Simulation summary

1. BiInSb₂Te₆ [Cm]: DFT (LDA) mean density of states in a window of roughly ±0.2 eV centred on EF 0.076 states/eV per atom
2. In2CS [I-42d]: DFT-HSE06 theoretical energy band gap 1.5 eV
3. SrZnSn3 [I4mm]: DFT-HSE06 mean density of states in a window of roughly ±0.2 eV centred on EF 0.315 states/eV per atom
4. In₂Al₃As₄Sb [R3m]: DFT-PBEsol incompressibility 60 GPa
5. Cs4Cu2AuAg [Pmm2]: AM05 (remark: doubtful: it relaxed to a cell whose proportions differ from the given one's by over 8%) formation energy 0.2 eV atom⁻¹
6. Cs₂CdCl₂Br₂ [I4/mmm]: DFT-r2SCAN ε(0) 7
7. CaZnRuSi₂ [I-4m2]: DFT-r2SCAN (remark: without LO-TO splitting) highest Γ-point phonon frequency 388 cm⁻¹
8. NaLi₂BiCl₆ [R3]: DD-RSH-CAM theoretical energy band gap 6.4 eV
9. Mg₄Ga₄PN₃ [I4mm]: DFT-HSE06 formation energy -0.3 eV atom⁻¹
10. paramontroseite VO2 [Pnma], -1.2% biaxial strain in the (010) plane: r2SCAN+rVV10 cell volume per atom 10 Å^3/atom [expt.: unstrained VO2 (Pnma): volume = 11.21 Å³/atom (diffraction)]
11. KMgCuS₂ [P2/c], +1.5% [001]/[010] shear strain: DFT-r2SCAN lowest zone-centre optic mode frequency (negative when imaginary) 14.68 cm⁻¹, mean electronic dielectric constant ε∞ 4.010, mean long-wavelength refractive index 2.002
12. CdZn₄Se₅ [R3m], keeping the CdZn₄S₅ lattice: TPSSh theoretical energy band gap 2.1 eV [expt.: Cd0.2Zn0.8Se (alloy, zincblende, F-43m): band gap = 2.37 eV (film, 300 K, spectroscopic ellipsometry)]